Calculations on Al4SSe5 (C2/m) with HSE (remark: doubtful: it includes the strain energy of another functional's geometry) yield a ΔE_f of -0.86 eV atom⁻¹.
With GGA-PBEsol, we obtain for Pb₂Hg₃SSe₄ (R3m) a ΔE_f of -0.30 eV atom⁻¹.
Calculations on Eu₂Au₄GaGe₃ (P-4m2) with MACE-MPA-0 (machine-learned potential) yield a ΔE_f of -0.55 eV atom⁻¹.
Calculations on BaPb₂Ag₃O₆ (C2/m) with DFT-LDA yield a ΔE_f of -1.20 eV atom⁻¹.
Calculations on BeZn₃TeS₃ (Ima2) with r²SCAN yield a ΔE_f of -0.83 eV atom⁻¹.
With rVV10, we obtain for Mg₄Te₂I₃Br (Cm) a ΔE_f of -1.20 eV atom⁻¹.
Calculations on B2 ScP with GGA-PBEsol yield a ΔE_f of -1.02 eV atom⁻¹. As measured, ScP (Fm-3m) has a formation enthalpy of -343 kJ/mol (298 K, Knudsen effusion at 1767-2209 K).
Calculations on WSi₃C₄ (R3m) with SevenNet-l3i5 (machine-learned potential) yield a ΔE_f of 0.00 eV atom⁻¹.